Computed values

| Crystal | Space group | System | Theory | Remark | Result | measured |
|---|---|---|---|---|---|---|
| nickel hexathiohypodiphosphate | C2/m | +0.5% uniaxial strain along [100] | PBE+D3(BJ) | - | maximum first-shell bond length around sulfur 2.044 Å; mean transverse normal strain -0.101 % | - |
| Hf3V2N5 | R-3m | - | MACE-MPA-0 (machine-learned potential) | - | ΔEf -1.48 eV/atom | - |
| Li2TaNbO6 | R3 | +0.75% biaxial strain in the (11-20) plane | PET-OMAD-S (machine-learned potential) | - | strain energy 0.971 meV/atom; average in-plane stress (σxx + σyy)/2 (tensile > 0) 1.960 GPa | - |
| SrCd2Ge2 | I4/mmm | - | r2SCAN+rVV10 | - | calculated bandgap energy 0.00 eV | - |
| GaAl7As8 | P-4m2 | +1% biaxial strain in the (001) plane | GGA-PBEsol | - | strain energy 1.506 meV/atom; average in-plane stress (σxx + σyy)/2 (tensile > 0) 1.049 GPa | - |
| Mo2TaS5Se | - | sheet | PET-OMat-S (machine-learned potential) | - | ΔEf -0.92 eV/atom | - |
| Ti2CO2 | I-4m2 | - | PBE+D3(BJ) | - | ΔEf -1.78 eV/atom | - |
| TiMoN2 | P-3m1 | P-3m1 order with 25% unlike pairs | MACE-MPA-0 (machine-learned potential) | - | energy difference ΔE with respect to the Cc ordered configuration -31.25 meV/atom | - |
| SnSiCO6 | P2 | - | SevenNet-0+D3(BJ) (machine-learned potential) | without LO-TO splitting | highest optical phonon frequency at Γ 1185 cm-1 | - |
| ScTaO4 | Pc | - | r²SCAN | - | hole effective mass mh* harmonically averaged over directions 3.170 m0 | - |
| V4CrN5 | I4/m | on the lattice of Ti4CrN5 | DFT-LDA | - | calculated bandgap energy 0.00 eV | - |
| Sb2SeTe2 | R3m | - | PBE+D3(BJ) | - | calculated bandgap energy 0.18 eV | Sb2SeTe2 (alloy, R-3m): band gap = 0.38 eV (4.2 K, infrared transmission) |